GeIr4Si3Zr4 (Pm), -1.5% strain applied along the [100] axis / r²SCAN / volume: 16.1 Å³ per atom
C2F2O4Xe (C2/m) / PET-MAD-S 1.6+D3(BJ) (machine-learned potential) / volume: 16.7 Å³ per atom
Cl3Cs2I3Zr (Fmm2) / SevenNet-l3i5+D3(BJ) (machine-learned potential) / volume: 38.4 Å³ per atom
LiNbIrTl (F-43m) / PBEsol / volume: 15.9 Å³ per atom
Na3P (Pm-3m) / r²SCAN / volume: 41.3 Å³ per atom [measured: Na3P (P63/mmc): volume 23.32 Å³/atom (165 K, diffraction)]
BaMgAu (P-62m), +1.5% uniaxial strain along [11-20] / PBEsol / volume: 28.1 Å³ per atom
Au3HfNaTe4 (P-43m) / PET-MAD-S 1.6+D3(BJ) (machine-learned potential) / volume: 30.1 Å³ per atom
MnPd5 (Amm2), +1.5% strain applied along the [100] axis / r²SCAN / volume: 15.0 Å³ per atom
AsCoNi (F-43m) / r²SCAN / volume: 12.9 Å³ per atom
Cs3NbO4 (Imm2) / PET-MAD-S 1.6+D3(BJ) (machine-learned potential) / volume: 25.2 Å³ per atom
In2ZrCl6 (P-31m), at 4.5 GPa / vdW-DF-cx / volume: 25.3 Å³ per atom
HgPb2Se4Zn (Pm) / PET-OMat-S (machine-learned potential) / volume: 32.9 Å³ per atom
O4PtTi (P2/m) / PBEsol / volume: 10.6 Å³ per atom
As4Ir4SeTe3 (R3) / MACE-MPA-0 (machine-learned potential) / volume: 19.9 Å³ per atom
ClF6K (R-3m), (11-20) plane strained biaxially by +0.8% / BLYP+D3 / volume: 14.9 Å³ per atom
CaPb4Te5 (I4/m) / TM / volume: 33.5 Å³ per atom